DFT results

Calculations on the (01-12) surface of ZnGe2Te [P-3m1] with r²SCAN yield a surface energy of 0.11 J/m².
Calculations on MnNi [I41/amd] with r²SCAN yield a largest atomic moment of 3.56 μB, a magnetisation of 0.00 T, a size of the spin polarisation at Fermi level of 0.00 % and a lead of parallel spins over the best other order of -188 meV per magnetic atom.
With r2SCAN+rVV10, we obtain for Mo2O5(TeO3) [P-1] a calculated least direct gap of 1.62 eV and a calculated band gap with spin-orbit coupling of 1.57 eV.
Calculations on CaTa4C5 [R-3m] with GGA-PBEsol yield a magnetic moment of 0.00 μB per atom.
Calculations on Ba7Cu8IrSi16O48 [P1] with HSE yield a formation energy of -2.48 eV per atom.
With DD-r2SCANH with spin-orbit coupling, we obtain for lanthanum oxysulfate (La2O2(SO4)) [C2/c] an excess of the least direct gap over the band gap by DD-r2SCANH of 0.18 eV.
With r²SCAN, we obtain for the (0001) facet of ScAl7O12 [R3c] a surface energy of 1.71 J/m².
With r2SCAN+rVV10, we obtain for cadmium metal (Cd) [R-3m] a volume of 21.5 Å³ per atom. Experimentally, Cd (P63/mmc) has a volume of 21.59 Å³/atom (diffraction).
With r²SCAN, we obtain for Rh7PdZn6Te [Pmm2] a formation energy of -0.41 eV per atom.
With r²SCAN, we obtain for Ac4SbAs2N [I-42d] a calculated band gap of 0.72 eV.
With r²SCAN, we obtain for MgCdZn2Be4Te8 [P1] an energy above competing phases of 27 meV/atom.
Calculations on Ca2Ti4O7 [I4/mmm] with r²SCAN yield a volume of 12.0 Å³ per atom.
With HSE, we obtain for KAc3GeTe3 [I4_132] a calculated least direct gap of 0.79 eV.
With r²SCAN, we obtain for ThPt3Be2 [P6/mmm] a largest atomic moment of 0.10 μB, a magnetisation of 0.03 T and a size of the spin polarisation at Fermi level of 19 %.
Calculations on AlBF6 [Fm-3m] with r²SCAN yield a bulk modulus of 162 GPa.
Calculations on the (001) facet of PmCdF5 [P-1] with r2SCAN+rVV10 yield a surface energy of 0.77 J/m².
With r²SCAN, we obtain for the (10-13) surface of SrZnSi [P63/mmc] a surface energy of 0.98 J/m².
Calculations on Ta2W2Co2PbSn [Pmm2] with r²SCAN yield a volume of 17.6 Å³ per atom.
With r2SCAN+D4, we obtain for SbSeCl [P321] a bulk modulus of 12 GPa.
Calculations on the (01-15) facet of CaY3ZnInSe8 [R3m] with r2SCAN+rVV10 yield a surface energy of 0.60 J/m².
Calculations on the (331) facet of PtGaGe [F-43m] with r²SCAN yield a surface energy of 1.02 J/m².
With r²SCAN, we obtain for Cu6Al19Se32 [P-42m] a volume of 23.4 Å³ per atom.
With r²SCAN, we obtain for AuVO4 [Imma] a volume of 12.5 Å³ per atom.
With BEEF-vdW, we obtain for Ca2Pd12AgTl [Cmme] a magnetic moment of 0.00 μB per atom.